First-principles data

compound, symmetry, system, theory, remark, result, lab value
BiSr, Cmcm, -, DFT-PBEsol, -, DOS near EF (about ±0.2 eV) 0.748 states/eV per atom; Fermi-surface average of vF 4.192 10⁵ m/s, -
MoRuGeSi3, P4mm, -, DFT-r2SCAN, -, DOS near EF (about ±0.2 eV) 0.394 states/eV per atom, -
Zr2FePbO6, P4/mmm, -, DFT (LDA), -, DOS near EF (about ±0.2 eV) 0.521 states/eV per atom; spin polarization near EF -100 %; largest on-site spin moment 3.538 μ_B, -
NiPtCo6, P-6m2, "+2% uniaxial deformation along [11-20], cell otherwise fixed", WC, -, DOS near EF (about ±0.2 eV) 0.694 states/eV per atom; spin polarization near EF -49.89 %; largest on-site spin moment 1.753 μ_B, -
InAlLa2GeSi, Imm2, -1.5% axial strain in the [100] direction, DFT (LDA), -, DOS near EF (about ±0.2 eV) 0.259 states/eV per atom, -
K2TaNbS6, P4/mmm, -, DFT (LDA), doubtful, DOS near EF (about ±0.2 eV) 0.334 states/eV per atom, -
Pt4GeSi3, Pm, +1% axial strain in the [010] direction, DFT-PBE, -, DOS near EF (about ±0.2 eV) 0.230 states/eV per atom; strain energy 0.682 meV/atom; tension-positive uniaxial stress 1.274 GPa, -
WC-type NbN, P-6m2, +1% biaxial strain in the (0001) plane, DFT-PBE, -, DOS near EF (about ±0.2 eV) 0.121 states/eV per atom; strain energy 4.654 meV/atom; average of the two in-plane principal stresses (tension taken as positive) 6.963 GPa, -
bcc Nb, -, -, DFT-r2SCAN, -, DOS near EF (about ±0.2 eV) 1.439 states/eV per atom; Fermi-surface average of vF 5.872 10⁵ m/s; shear modulus (VRH average) 22.69 GPa; Young's modulus (Voigt–Reuss–Hill average) 65.24 GPa; single-crystal elastic constant C11 247.3 GPa; single-crystal elastic constant C12 138.2 GPa, "shear modulus = 37.5 GPa (bcc), Young's modulus = 103 GPa (bcc, 298 K), C11 = 246 GPa (single crystal, 300 K), C12 = 134.5 GPa (bcc, single crystal, 300 K)"
ReTi, Cmmm, -, DFT-r2SCAN, -, DOS near EF (about ±0.2 eV) 0.933 states/eV per atom; Fermi-surface average of vF 4.713 10⁵ m/s, -
B2 AgZn, -, -, PW91, -, DOS near EF (about ±0.2 eV) 0.244 states/eV per atom, -
SnCoH3, Cmcm, +3% axial strain in the [001] direction, PBE+D3(BJ), -, DOS near EF (about ±0.2 eV) 0.394 states/eV per atom; strain energy 2.136 meV/atom; tension-positive uniaxial stress 2.459 GPa, -
NbPtS2Se2, P3m1, -, DFT-PBE, -, DOS near EF (about ±0.2 eV) 0.631 states/eV per atom, -
Ga2W3Hf3, R32, (0001)-plane biaxial strain: +0.5%, LAK, -, DOS near EF (about ±0.2 eV) 0.868 states/eV per atom, -
GaIn3Ag3Sb, Pm, -, DFT-r2SCAN, -, DOS near EF (about ±0.2 eV) 0.326 states/eV per atom, -
Ge7Si, R3, -, DFT-r2SCAN, -, DOS near EF (about ±0.2 eV) 0.112 states/eV per atom, -
VTiTaC3, I4mm, +1.6% biaxial strain in the (001) plane, DFT-PBE, -, DOS near EF (about ±0.2 eV) 0.446 states/eV per atom; strain energy 10.82 meV/atom; average of the two in-plane principal stresses (tension taken as positive) 10.10 GPa, -
L10 PtFe, -, pressurized to 20 GPa, DFT-PBE, -, "DOS near EF (about ±0.2 eV) 0.617 states/eV per atom; Fermi-surface average of vF 5.274 10⁵ m/s; spin polarization near EF -28.51 %; largest on-site spin moment 2.798 μ_B; orientationally averaged unscreened plasma frequency 6.723 eV; bare in-plane plasma frequency ωp,ab 6.971 eV", "PtFe (P4/mmm): ordered moment = 2.8 μB (for Fe, by neutron diffraction, on a bulk sample)"
SnPbPF, Amm2, -, DFT-PBEsol, -, DOS near EF (about ±0.2 eV) 0.242 states/eV per atom; Fermi-surface average of vF 4.980 10⁵ m/s, -
NbTaS4, P-6m2, -, rev-vdW-DF2, -, DOS near EF (about ±0.2 eV) 0.814 states/eV per atom; shear modulus (VRH average) 37.46 GPa; Young's modulus (Voigt–Reuss–Hill average) 92.77 GPa; single-crystal elastic constant C11 198.9 GPa; single-crystal elastic constant C12 70.77 GPa; single-crystal elastic constant C13 13.06 GPa, -
SnAs, Fm-3m, in the unit cell of SnSb, r2SCAN+rVV10, -, DOS near EF (about ±0.2 eV) 0.398 states/eV per atom; Fermi-surface average of vF 12.65 10⁵ m/s, -
ZrHfN2, R-3m, -, WC, -, DOS near EF (about ±0.2 eV) 0.317 states/eV per atom; Fermi-surface average of vF 8.680 10⁵ m/s, -
LaMg3, Fm-3m, -, DFT-r2SCAN, -, DOS near EF (about ±0.2 eV) 0.455 states/eV per atom; Fermi-surface average of vF 6.092 10⁵ m/s, -
NiPdGe2, P2_1/m, +3% biaxial (001) strain at constant perpendicular cell length, DFT-PBEsol, -, DOS near EF (about ±0.2 eV) 0.322 states/eV per atom, -